Simulation summary

At the r2SCAN+rVV10 level, the orthorhombic NaLiTe (100) surface (Pnma) shows a surface energy of 0.43 J/m2. At the r²SCAN level, tetragonal Fe8Si (I4/mmm) shows a depth of absorption at 30.4 nm by TDDFT of 21.8 nm, a depth of absorption at 58.4 nm by TDDFT of 9.0 nm, a reflectance at 30.4 nm by TDDFT of 0.62 % and a reflectance at 58.4 nm by TDDFT of 12.5 %. According to r²SCAN, MgInGaTe4 (I-4) has a formation energy of -0.62 eV/atom. According to r2SCAN+rVV10, rhombohedral K4BeP2 (R-3m) has a bulk modulus of 20 GPa. According to r²SCAN, orthorhombic cesium nitrate (Pmmn) has a formation energy of -1.07 eV/atom. When CsNO3 (P31) is measured, the formation enthalpy is -494 kJ/mol (298 K). According to r²SCAN, the orthorhombic Li2LaAu (001) surface (Pmmn) has a surface energy of 0.66 J/m2. According to r2SCAN+U+rVV10, monoclinic Ca2TiWO6 (P2_1/c) has a bulk modulus of 191 GPa. At the r²SCAN level, monoclinic monocalcium aluminate (P2_1/m) shows a volume of 10.3 Å³/atom. When CaAl2O4 (P21/c) is measured, the volume is 12.76 Å³/atom (diffraction).